Computed values

Ti4Mn2Rh4Au2Al3Ga (Fmm2), +1.5% uniaxial strain along [010] / PET-OMAD-S (machine-learned potential) / volume 14.0 Å³/atom
Ta3Rh5 (Cmmm), -2.4% biaxial strain in the (010) plane / DFT-r2SCAN / volume 14.9 Å³/atom
C3H12GaN (R3m), at 4 GPa / PET-MAD-S 1.6+D3(BJ) (machine-learned potential) / volume 7.5 Å³/atom [expt.: C3H12GaN (R3m) at ambient pressure: volume 9.78 Å³/atom (150 K, diffraction)]
Co2Al3 (P-3m1), +2% biaxial strain in the (11-20) plane / MEAM (force field) / volume 14.1 Å³/atom
HgZn2S2Se (R3m) / DFT-r2SCAN / volume 22.6 Å³/atom
Hf3NbC2Si2 (P-3m1), P-3m1 order with 17% unlike pairs / DFT-r2SCAN / volume 15.0 Å³/atom
A-type Gd2O3, -0.8% biaxial strain in the (11-20) plane / PET-OMat-S (machine-learned potential) / volume 14.4 Å³/atom [expt.: unstrained Gd2O3 (Ia-3): volume 15.70 Å³/atom (diffraction)]
Hg2MgSSe2 (P-3m1) / PET-MAD-S 1.6 (machine-learned potential) / volume 22.1 Å³/atom
VPt7Ge2 (I4/mmm) / MACE-MPA-0 (machine-learned potential) / volume 16.2 Å³/atom
Fe2CoPt2Ni3 (Pmmm), at 4 GPa / SevenNet-0 (machine-learned potential) / volume 12.1 Å³/atom
MoRu5 (Cmmm), at 1.5 GPa / vdW-DF-cx / volume 13.8 Å³/atom
BaNb2O6 (Pmma), -1.6% biaxial strain in the (010) plane / DFT-r2SCAN / volume 13.7 Å³/atom [expt.: unstrained BaNb2O6 (P21/c): volume 13.86 Å³/atom (diffraction)]